First-principles data

We ran DFT (PBEsol) on IrMn3Ag2 in Pm (-1% biaxial strain in the (001) plane) and found that its a is 4.581 Å, its cell length b is 4.476 Å, its lattice constant c is 4.795 Å, its mass per unit volume is 11.01 g/cc, its average nearest-neighbor distance is 2.623 Å and its smallest first-neighbour distance of iridium is 2.588 Å.

When orthorhombic Ga6AlPSb6 in Imm2, #44 (biaxial ε∥ = -1%, (001) plane) is calculated with HSE06 hybrid DFT, the a is 4.232 Å, the cell length b is 29.64 Å, the lattice constant c is 6.081 Å, the mass per unit volume is 5.254 g/cc, the average nearest-neighbor distance is 2.566 Å and the smallest first-neighbour distance of phosphorus is 2.394 Å.

We ran r2SCAN meta-GGA on orthorhombic Nb5Ag in Cmmm, #65 and found that its a is 4.685 Å, its cell length b is 13.53 Å, its lattice constant c is 3.371 Å, its mass per unit volume is 8.899 g/cc, its average nearest-neighbor distance is 2.795 Å and its smallest first-neighbour distance of silver is 2.886 Å.

We ran r2SCAN+rVV10 on CS2 in P42/mnm (at 3 GPa) and found that its a is 4.785 Å, its lattice constant c is 5.493 Å, its mass per unit volume is 2.010 g/cc, its average nearest-neighbor distance is 1.547 Å and its mean distance between the S site and its first-shell neighbors is 1.547 Å. Experimentally, CS2 (phase not stated) at ambient pressure has a density of 1.5539 g/cm³ (157.5 K).

We ran r2SCAN meta-GGA on orthorhombic CaIrNi in Imma, #74 and found that its a is 5.147 Å, its cell length b is 5.194 Å, its lattice constant c is 7.379 Å, its mass per unit volume is 9.798 g/cc and its average nearest-neighbor distance is 2.733 Å.

When SnSiO4 in Cmmm is calculated with HSE06 hybrid DFT, the a is 6.241 Å, the cell length b is 6.414 Å, the lattice constant c is 2.935 Å, the mass per unit volume is 5.958 g/cc and the average nearest-neighbor distance is 1.830 Å.

We ran HSE06+D3 on monoclinic C14H18Au2Cl4N2 in C2/m, #12 (biaxial ε∥ = +0.75%, (001) plane) and found that its a is 17.75 Å, its cell length b is 6.849 Å, its lattice constant c is 8.111 Å, its mass per unit volume is 2.692 g/cc, its average nearest-neighbor distance is 1.300 Å and its smallest first-neighbour distance of chlorine is 2.283 Å. As measured, C14H18Au2Cl4N2 (C2/m) has a = 17.773, b = 6.84, c = 8.373 Å (single crystal, 298 K, single-crystal X-ray diffraction, on the paper's own axes).

When wadsleyite (magnesium orthosilicate) in Imma, #74 (biaxial ε∥ = +3.6%, (001) plane) is calculated with r2SCAN meta-GGA, the a is 5.899 Å, the cell length b is 11.84 Å, the lattice constant c is 8.030 Å, the mass per unit volume is 3.333 g/cc, the average nearest-neighbor distance is 1.796 Å and the smallest first-neighbour distance of silicon is 1.650 Å. Experiment gives Mg2SiO4 (Imma) a = 5.698, b = 11.438, c = 8.257 Å (diffraction, on the paper's own axes). Experiment gives unstrained Mg2SiO4 (beta (modified spinel), Imma) a density of 3.49 g/cm³.

When orthorhombic Ti3Co2Si3 in Cmcm, #63 (under uniaxial strain of -1.2% in the [010] direction) is calculated with r2SCAN meta-GGA, the a is 3.686 Å, the cell length b is 9.507 Å, the lattice constant c is 12.20 Å, the mass per unit volume is 5.371 g/cc, the average nearest-neighbor distance is 2.353 Å and the smallest first-neighbour distance of cobalt is 2.198 Å.

When tetragonal TiPt8 in I4/mmm, #139 (under uniaxial strain of -1% in the [001] direction) is calculated with r2SCAN meta-GGA, the a is 8.394 Å, the lattice constant c is 3.876 Å, the mass per unit volume is 19.56 g/cc, the average nearest-neighbor distance is 2.733 Å, the smallest first-neighbour distance of titanium is 2.728 Å and the longest Ti–X distance (X = first-shell neighbor) is 2.765 Å. Experiment gives unstrained TiPt8 (I4/mmm) a = 8.312, c = 3.897 Å (diffraction).

When Ga2B5N6P in R3m (+2% biaxial strain in the (0001) plane) is calculated with r2SCAN meta-GGA, the a is 2.908 Å, the lattice constant c is 49.08 Å, the mass per unit volume is 4.276 g/cc, the average nearest-neighbor distance is 1.644 Å, the smallest first-neighbour distance of boron is 1.503 Å and the longest B–X distance (X = first-shell neighbor) is 1.759 Å.

We ran r2SCAN meta-GGA on tetragonal ZrTi2Si2 in P4/mbm, #127 (under uniaxial strain of -1% in the [001] direction) and found that its a is 6.951 Å, its lattice constant c is 3.357 Å, its mass per unit volume is 4.979 g/cc, its average nearest-neighbor distance is 2.566 Å, its smallest first-neighbour distance of zirconium is 2.758 Å and its longest Zr–X distance (X = first-shell neighbor) is 3.357 Å.

When V5Ru4Co in P4/mmm is calculated with r2SCAN meta-GGA, the a is 2.994 Å, the lattice constant c is 14.77 Å, the mass per unit volume is 9.009 g/cc, the average nearest-neighbor distance is 2.565 Å, the smallest first-neighbour distance of cobalt is 2.521 Å and the longest Co–X distance (X = first-shell neighbor) is 2.994 Å.

We ran r2SCAN meta-GGA on MnRh2Cd4 in P4/mmm and found that its a is 4.449 Å, its lattice constant c is 6.564 Å, its mass per unit volume is 9.080 g/cc and its average nearest-neighbor distance is 2.737 Å.

When cubic CaZn7O12 in Im-3, #204 is calculated with DFT (PBEsol), the a is 7.426 Å, the mass per unit volume is 5.593 g/cc and the average nearest-neighbor distance is 1.955 Å.

We ran r2SCAN meta-GGA on monoclinic SbTeSe3 in P21/m, #11 and found that its a is 6.530 Å, its cell length b is 4.259 Å, its lattice constant c is 11.17 Å, its mass per unit volume is 5.248 g/cc, its average nearest-neighbor distance is 2.637 Å and its β (conventional cell) is 97.92 °.

We ran r2SCAN meta-GGA on trigonal Sc9Al3O2 in P-3m1, #164 (under uniaxial strain of -3.6% in the [11-20] direction) and found that its a is 6.224 Å, its lattice constant c is 7.695 Å, its mass per unit volume is 3.412 g/cc, its average nearest-neighbor distance is 2.362 Å, its smallest first-neighbour distance of oxygen is 2.156 Å and its longest O–X distance (X = first-shell neighbor) is 2.230 Å.

We ran r2SCAN meta-GGA on tetragonal Hf5Cd4Al in P4/mmm, #123 and found that its a is 3.031 Å, its lattice constant c is 22.10 Å, its mass per unit volume is 11.20 g/cc, its average nearest-neighbor distance is 2.998 Å, its smallest first-neighbour distance of aluminum is 2.922 Å and its longest Al–X distance (X = first-shell neighbor) is 3.031 Å.

We ran r2SCAN meta-GGA on Mg4PdZn2 in R-3m and found that its a is 4.537 Å, its lattice constant c is 21.75 Å, its mass per unit volume is 4.297 g/cc and its average nearest-neighbor distance is 2.717 Å.

When Ni2AgSn6 in C2/m is calculated with r2SCAN meta-GGA, the a is 12.93 Å, the cell length b is 4.190 Å, the lattice constant c is 9.144 Å, the mass per unit volume is 8.005 g/cc, the average nearest-neighbor distance is 2.666 Å and the β (conventional cell) is 128.3 °.

When Hf2Zn3Al3 in Pmmm is calculated with r2SCAN meta-GGA, the a is 4.022 Å, the cell length b is 4.032 Å, the lattice constant c is 7.996 Å, the mass per unit volume is 8.119 g/cc and the average nearest-neighbor distance is 2.827 Å.

We ran r2SCAN meta-GGA on orthorhombic Hf3AlN in Cmcm, #63 and found that its a is 3.309 Å, its cell length b is 11.34 Å, its lattice constant c is 8.855 Å, its mass per unit volume is 11.52 g/cc and its average nearest-neighbor distance is 2.364 Å. In experiments on Hf3AlN (phase not stated), the density is 11.2 g/cm³ (ceramic).

When orthorhombic CsAlTe2 in Immm, #71 (at 6 gigapascals) is calculated with HSE06 hybrid DFT, the a is 6.153 Å, the cell length b is 7.506 Å, the lattice constant c is 11.19 Å, the mass per unit volume is 5.335 g/cc, the average nearest-neighbor distance is 2.794 Å and the smallest first-neighbour distance of cesium is 3.497 Å.

We ran r2SCAN+D3(BJ) on monoclinic WTiSSe3 in C2/m, #12 (at 1 gigapascals) and found that its a is 25.77 Å, its cell length b is 3.306 Å, its lattice constant c is 5.815 Å, its mass per unit volume is 6.876 g/cc, its average nearest-neighbor distance is 2.480 Å and its smallest first-neighbour distance of sulfur is 2.412 Å.

We ran r2SCAN meta-GGA on tetragonal V2Co4PtGeSi4 in I4mm, #107 (at 5 gigapascals) and found that its a is 3.776 Å, its lattice constant c is 19.31 Å, its mass per unit volume is 8.659 g/cc, its average nearest-neighbor distance is 2.398 Å, its smallest first-neighbour distance of platinum is 2.656 Å and its longest Pt–X distance (X = first-shell neighbor) is 2.713 Å.

We ran r2SCAN meta-GGA on orthorhombic HfNiGe2 in Pmn21, #31 (biaxial ε∥ = +1.5%, (100) plane) and found that its a is 3.841 Å, its cell length b is 6.160 Å, its lattice constant c is 5.520 Å, its mass per unit volume is 9.724 g/cc, its average nearest-neighbor distance is 2.466 Å and its smallest first-neighbour distance of germanium is 2.371 Å.

When V8Ta in I4/mmm (+1.5% biaxial strain in the (001) plane) is calculated with r2SCAN meta-GGA, the a is 9.229 Å, the lattice constant c is 2.977 Å, the mass per unit volume is 7.708 g/cc, the average nearest-neighbor distance is 2.542 Å, the smallest first-neighbour distance of tantalum is 2.726 Å and the longest Ta–X distance (X = first-shell neighbor) is 3.127 Å.

We ran r2SCAN meta-GGA on tetragonal Fe4Pt5Ni in P4/mmm, #123 (at 6 gigapascals) and found that its a is 2.704 Å, its lattice constant c is 18.34 Å, its mass per unit volume is 15.57 g/cc, its average nearest-neighbor distance is 2.645 Å, its smallest first-neighbour distance of platinum is 2.618 Å and its longest Pt–X distance (X = first-shell neighbor) is 2.704 Å.

We ran r2SCAN meta-GGA on tetragonal ZrPd5Ga in P4/mmm, #123 (under uniaxial strain of +2% in the [001] direction) and found that its a is 3.989 Å, its lattice constant c is 7.117 Å, its mass per unit volume is 10.16 g/cc, its average nearest-neighbor distance is 2.611 Å, its smallest first-neighbour distance of gallium is 2.526 Å and its longest Ga–X distance (X = first-shell neighbor) is 2.526 Å.

We ran HSE06 hybrid DFT on KTaO3 in Pm-3m (started as Pm-3m) and found that its a is 3.988 Å, its mass per unit volume is 7.020 g/cc, its average nearest-neighbor distance is 2.159 Å and its d_min(Ta–any atom) is 1.994 Å. In experiments on KTaO3 (Pm-3m), a = 3.989 Å (perovskite, cubic or pseudocubic cell) and the density is 7.015 g/cm³ (cubic, single crystal).

When ZrCuSn in Pnma is calculated with DFT (PBEsol), the a is 6.616 Å, the cell length b is 4.315 Å, the lattice constant c is 7.650 Å, the mass per unit volume is 8.318 g/cc and the average nearest-neighbor distance is 2.673 Å. Measurements on it find a = 6.628 Å (experimental cell quoted from ICSD 190123, on the paper's own axes).

We ran r2SCAN meta-GGA on orthorhombic In4GaScN6 in Pmm2, #25 and found that its a is 3.462 Å, its cell length b is 10.42 Å, its lattice constant c is 4.888 Å, its mass per unit volume is 6.197 g/cc and its average nearest-neighbor distance is 2.074 Å.